Meep, on r²SCAN with the gap of HSE06 run on Zr3Ru5SiSb2 [No. 156] finished: wire-grid extinction ratio at 365 nm = 54.0 dB, wire-grid transmittance at 365 nm = 56 %
r²SCAN+rVV10 run on In2BiTe(210) [No. 123] finished: surface energy = 0.50 J/m²
hybrid DFT (HSE06) run on Sb4B2O9 [No. 4] finished: magnetic moment = 0.00 μB per atom
DFT (r2SCAN) run on K2Ba4Sn7Sb2O24 [P-1], temperature: 300 finished: lattice thermal conductivity along c at 300 K by the Boltzmann equation in r2SCAN = 5.23 W/(m K)
DFT (r2SCAN) run on Nb3MoC4 [No. 221] finished: volume = 11.0 Å³ per atom
DFT (r2SCAN) run on WCrSi4 [No. 181] finished: density = 7.66 g/cm³, energy above competing phases = 71 meV/atom, cohesive energy = 5.24 eV/atom
DFT (r2SCAN) run on Hf2TiIr3Zn3(010) [No. 63] finished: surface energy = 1.82 J/m²
r²SCAN+rVV10 run on PHF4 [P21/c] finished: volume = 11.8 Å³ per atom
hybrid DFT (HSE06) run on BaLa2GeTe2 [P-3m1] finished: magnetic moment = 0.00 μB per atom
DFT (r2SCAN) run on Mg2AlNbO6 [R3], temperature: 300, grain: 20 finished: lattice thermal conductivity along c at 300 K by the Boltzmann equation in r2SCAN = 7.47 W/(m K)
DFT (r2SCAN) run on CdTiN2 [Pna21] finished: density = 5.62 g/cm³, energy above competing phases = 126 meV/atom, cohesive energy = 4.71 eV/atom
DFT-PBEsol run on NiP2 [Pnnm] finished: formation energy = -0.49 eV per atom; vs experimental value: NiP2 (C2/c): formation enthalpy = -0.4457 eV/atom (powder, thermochemical tables)
DFT (r2SCAN) run on CoNiSi4 [No. 141] finished: formation energy = -0.43 eV per atom
DFT (r2SCAN) run on TiAgIn [F-43m] finished: shear modulus = 36.9 GPa, Young's modulus = 98.2 GPa
DFT-PBEsol run on 211 MAX phase Ti2AlC finished: phonon-limited resistivity at 300 K = 11.3 μΩ cm; vs experimental value: resistivity = 36 μΩ cm (295 K)
r²SCAN+rVV10 run on InZr2Se4 [P2/m] finished: volume = 27.9 Å³ per atom
DFT (r2SCAN) run on Sc3MnC4 [No. 71] finished: magnetic moment = 0.00 μB per atom
DFT (r2SCAN) run on CuAu2Zn3 [No. 123] finished: density = 12.40 g/cm³, energy above competing phases = 12 meV/atom, cohesive energy = 2.69 eV/atom, states at Fermi level = 0.23 per eV per atom
r²SCAN+rVV10 run on Cd2SbAs(100) [No. 29] finished: surface energy = 0.55 J/m²
hybrid DFT (HSE06) run on Li2Nb4O11 [No. 161] finished: formation energy = -2.63 eV per atom
DFT (r2SCAN) run on TiPoO4(12-1) [No. 15] finished: surface energy = 0.71 J/m²
r²SCAN+rVV10 run on NaHgAsS4 [No. 82] finished: magnetic moment = 0.00 μB per atom
DFT (r2SCAN) run on FeCoSi2(20-25) [No. 146] finished: surface energy = 2.32 J/m²
DFT (r2SCAN) run on Li6BeO4 [No. 15] finished: magnetic moment = 0.00 μB per atom
DFT (r2SCAN) run on La4O3N(110) [No. 221] finished: work function = 2.34 eV
hybrid DFT (HSE06) run on Al2Ge2S7 [No. 44] finished: computed band gap = 2.51 eV
HSE06+D3 run on BaSnS3 [No. 62] finished: formation energy = -1.39 eV per atom
DFT (r2SCAN) run on Zn2Ga3N4 [No. 38] finished: computed band gap = 0.17 eV
DFT (r2SCAN) run on Au3Si2 [No. 167] finished: volume = 18.4 Å³ per atom
DFT (r2SCAN) run on Ba2Ni2Ag [No. 164] finished: volume = 31.2 Å³ per atom
DFT (r2SCAN) run on Li2Ca6Sc4O11 [No. 164] finished: bulk modulus = 114 GPa
DFT (r2SCAN) run on Pb2TiSnO6 [No. 99] finished: density = 8.48 g/cm³, energy above competing phases = 35 meV/atom, cohesive energy = 5.12 eV/atom